Simulation summary

Crystal; Symmetry; System; Method; Remark; Ionization potential [eV]; expt.
ZrSn3Se8; P-3m1; 2D form, 2 layers; HSE06 hybrid DFT; -; 6.61; -
LiCuS; P6_3/mmc; (11-20) surface, 5.8 Å film; r2SCAN meta-GGA; -; 5.40; -
Ga2AlAs3; Imm2; (010) surface, 18.3 Å film; DFT-LDA; -; 5.28; -
Zr4N4Cl3Br; -; neutral Br-on-Cl antisite (site 2 of 2) in a sheet, 36-atom cell; HSE03; doubtful; 7.13; -
Sb2S3; R-3m; 2D form, 1 layer; DFT-LDA; -; 6.05; -
ZrO2; P4_2/nmc; (100) surface, 5.4 Å film; PW91; -; 4.60; -
Sn3Ge3SeS2Te3; Cm; (010) surface, 18.6 Å film; revPBE; -; 4.33; -
AlBN2; P3m1; (11-20) surface, 10.0 Å film; r2SCAN meta-GGA; -; 5.20; -
ordered GeS0.5Se0.5; P2_1/m; 2D form, 3 layers; DFT-LDA; -; 4.94; GeS0.5Se0.5 (alloy, Pnma): ionisation energy 5.6 eV (XPS)
alpha-SnSe; -; 2D form, 1 layer; DFT-LDA; -; 4.70; SnSe (orthorhombic (GeS-type, Pnma)): ionisation energy 4.92 eV ((100) face, XPS secondary cut-off)
B2PSb; P3m1; (11-20) surface, 8.7 Å film; revPBE; -; 4.77; -
TaIrTe4; -; Nb substituting for Ta in a sheet, 25% Nb; LAK; -; 4.45; -
Si3H; -; 2D form, with Br for the outermost H; DFT (PBEsol); -; 5.35; -
hexagonal delafossite ScCuO2; -; (11-20) surface, 8.1 Å film; r²SCAN+D3(BJ); -; 4.17; -
wurtzite CdTe; P63mc; (10-10) surface, 11.8 Å film; DFT (PBE); -; 5.17; CdTe (F-43m): ionisation energy 5.8 eV
GaTe; R3m; 2D form, 3 layers; HSE06@PBE; doubtful; 4.93; GaTe (C2/m): ionisation energy 4.95 eV